Computed values

We ran PET-OMat-S (machine-learned potential) on Zr$_{2}$RuOsFe$_{2}$Sn$_{2}$ (space group P-42m) and found that its volume is 16.2 Å³/atom. We ran PBEsol on Ni3Fe (space group P63/mmc) and found that its volume is 10.6 Å³/atom. As measured, Ni3Fe (Pm-3m) has a volume of 11.14 Å³/atom (diffraction). When Ga$_{2}$NAs (space group R3m) is calculated with r2SCAN, the volume is 16.8 Å³/atom. We ran PBEsol on ZrTi$_{2}$N$_{4}$ (space group Cmcm) and found that its volume is 10.2 Å³/atom.